HfRh2Au in Fm-3m; r2SCAN meta-GGA; atomic volume: 16 Å³/atom
CdAg₄Ge₂S₇ in Cc; r2SCAN meta-GGA; atomic volume: 23 Å³/atom [experiment: volume 22.37 Å³/atom (diffraction)]
ScAu2Al in Fm-3m; r2SCAN meta-GGA; atomic volume: 18 Å³/atom
Al₅CoSc in P4/mmm; r2SCAN meta-GGA; atomic volume: 16 Å³/atom
TiGe₁₅Te₈Se₈ in P1; r2SCAN meta-GGA; atomic volume: 26 Å³/atom
Ga₃Zn₃Ti in Cmmm; r2SCAN meta-GGA; atomic volume: 15 Å³/atom
BeZn₃S₄ in R3m; r2SCAN meta-GGA; atomic volume: 18 Å³/atom
Bi₂GaIn in I-42d; r²SCAN+rVV10; atomic volume: 35 Å³/atom
Ru₃ZrSr₄O₁₂ in C2/m; r2SCAN meta-GGA; atomic volume: 13 Å³/atom
pyrochlore Hf₂La₂O₇; PBE0; atomic volume: 14 Å³/atom
SnSc₈Si₇O₂₈ in P1, spin-unpolarized; r²SCAN0; atomic volume: 12 Å³/atom
Al₂Zr₃ in P4₂/mnm; r²SCAN+rVV10; atomic volume: 20 Å³/atom
CuY₄S₃ in R-3m; r2SCAN meta-GGA; atomic volume: 22 Å³/atom
CrICl₂ in C2/m; rev-vdW-DF2; atomic volume: 26 Å³/atom
SrPbTi2O6 in Amm2; r²SCAN+U; atomic volume: 12 Å³/atom
Hf₄DyN₆ in Cmcm; r2SCAN meta-GGA; atomic volume: 12 Å³/atom